DFT results

We ran DFT (PBEsol) on PtIrGeSi (space group Pmc21, No. 26) and found that its lattice parameter a is 3.617 angstrom, its unit cell dimension b is 6.083 angstrom and its c lattice constant is 5.493 angstrom.
When NiRuGe2 (space group P21, No. 4) is calculated with DFT (PBE), the lattice parameter a is 4.752 angstrom, the unit cell dimension b is 4.827 angstrom, the c lattice constant is 4.808 angstrom, the mass per unit volume is 9.184 g/cm3, the average nearest-neighbour interatomic distance is 2.444 angstrom and the angle β between the conventional lattice vectors a and c is 90.13 °.
We ran DFT (PBE) on S substituting for As (site 3 of 3) in Al6PAs3Sb2 (space group P1) (1 in 6) and found that its lattice parameter a is 4.156 angstrom, its unit cell dimension b is 7.177 angstrom, its c lattice constant is 10.88 angstrom, its mean distance between the dopant and its 4 nearest neighbours is 2.501 angstrom and its ΔV/V (per-atom volumes) is -0.690 %.
We ran r2SCAN meta-GGA on neutral Al_As (site 6 of 7) in Al8As7Sb (space group Pm, No. 6) (32-atom simulation cell, with respect to the elemental phases) and found that its formation energy is 4.06 eV.
We ran DFT (PBEsol) on a (0001)-oriented C40 TaSi2 surface (t_film = 6.6 Å) and found that its DOS near E_F (about ±0.2 eV) is 0.867 states/eV per atom.
When Sb substituting for Cd in CsCdBr3 (space group P63/mmc) (1 in 6) is calculated with SCAN, the largest local spin magnetic moment μ_spin is 0.316 μB.
When a (110)-oriented zinc-blende InSb surface (space group F-43m, No. 216) (t_film = 9.4 Å) is calculated with PET-MAD-S 1.6 (machine-learned potential), the specific surface energy is 0.46 J m⁻².
When the (010) surface of PbZnO2 (space group P21/m) (12.9 Å film) is calculated with HSE06+D3(BJ) (remark: doubtful: the cells may differ in a second way, such as a distortion that only some of them made, so their differences needn't come from the stated change), the E_vac − E_CBM is 2.66 eV.
We ran DFT (PBEsol) on CuAu2 (space group P-3m1, No. 164) and found that its c lattice constant is 6.676 angstrom, its mass per unit volume is 16.23 g/cm3, its average nearest-neighbour interatomic distance is 2.666 angstrom and its minimum nearest-neighbour distance is 2.666 angstrom.
We ran DFT (PBEsol) on the (11-20) surface of CaInAlO4 (space group R3m) (5.1 Å film) and found that its theoretical electronic band gap is 1.76 eV.
When a (11-20)-oriented NbTaC2 surface (space group P-6m2, No. 187) (t_film = 6.1 Å) is calculated with DFT (PBE), the average nearest-neighbour interatomic distance is 2.112 angstrom, the film thickness measured between the outermost atomic centers is 4.450 angstrom and the minimum nearest-neighbour distance is 2.033 angstrom.
When a (11-20)-oriented CuPt-ordered Ga2PAs surface (t_film = 6.0 Å) is calculated with DFT (PBE), the valence band maximum below the vacuum level is 5.19 eV.
When a (100)-oriented HgCdTe2 surface (space group Pmn21, No. 31) (t_film = 6.9 Å) is calculated with TPSS, the theoretical min. direct gap is 1.601 eV.
When Sr2SnRuO6 (space group I4/m) is calculated with DFT (PBE) (remark: not the ground state), the DOS near E_F (about ±0.4 eV) is 0.332 states/eV per atom, the spin polarization near E_F is -85.86 % and the largest local spin magnetic moment μ_spin is 1.412 μB.
We ran DFT-LDA on the (100) surface of Sc3In2N5 (space group C2/m) (18.4 Å film) (remark: doubtful: it includes the strain energy of another functional's geometry) and found that its specific surface energy is 2.57 J m⁻².
We ran DFT (PBEsol) on a (001)-oriented monoclinic NiP2 surface (t_film = 12.1 Å) and found that its work function φ is 5.10 eV.
We ran MACE-MPA-0 (machine-learned potential) on neutral Ti_Nb in NbTiCN (space group R3m, No. 160) (28-atom simulation cell, with respect to the elemental phases) and found that its formation energy is -1.25 eV.
When a (0001)-oriented CdAg3 surface (space group P63/mmc, No. 194) (t_film = 9.5 Å) is calculated with DFT (PBEsol), the specific surface energy is 0.95 J m⁻².
When neutral V_K in cubic TaKO3 (35-atom simulation cell, with respect to the elemental phases) is calculated with SevenNet-0+D3(BJ) (machine-learned potential), the formation energy is 3.97 eV.
When a (001)-oriented Ta3N5 surface (space group Cmcm, No. 63) (t_film = 10.2 Å) is calculated with DFT (PBEsol), the valence band maximum below the vacuum level is 4.77 eV. Experimentally, Ta3N5 (orthorhombic, Cmcm) has an ionisation energy of 6.2 eV (nanostructure, UPS).
We ran r2SCAN meta-GGA on Sr4Sb4BiP3 (space group I4mm, No. 107) and found that its mass per unit volume is 5.077 g/cm3, its average nearest-neighbour interatomic distance is 2.737 angstrom, its lattice parameter a is 6.430 angstrom, its c lattice constant is 18.03 angstrom, its mean shortest distance from P to any other atom is 2.464 angstrom and its mean shortest distance from Bi to any other atom is 2.824 angstrom.
When a (110)-oriented CrB4 surface (space group Immm, No. 71) (t_film = 4.9 Å) is calculated with DFT (PBEsol), the average nearest-neighbour interatomic distance is 1.749 angstrom, the film thickness measured between the outermost atomic centers is 3.116 angstrom and the minimum nearest-neighbour distance is 1.644 angstrom.
When Nb_Hf (next to 1 S and 5 Se) in a sheet of ZrHf2S2Se4 (substitution level 1/6) is calculated with r2SCAN meta-GGA (remark: doubtful: it includes the strain energy of another functional's geometry), the ΔE_sub is 2.25 eV.
We ran optB88-vdW on neutral V_In (site 2 of 3) in InScN2 (space group Amm2, No. 38) (24-atom simulation cell, with respect to the elemental phases) (remark: doubtful: it includes the strain energy of another functional's geometry) and found that its formation energy is 4.24 eV.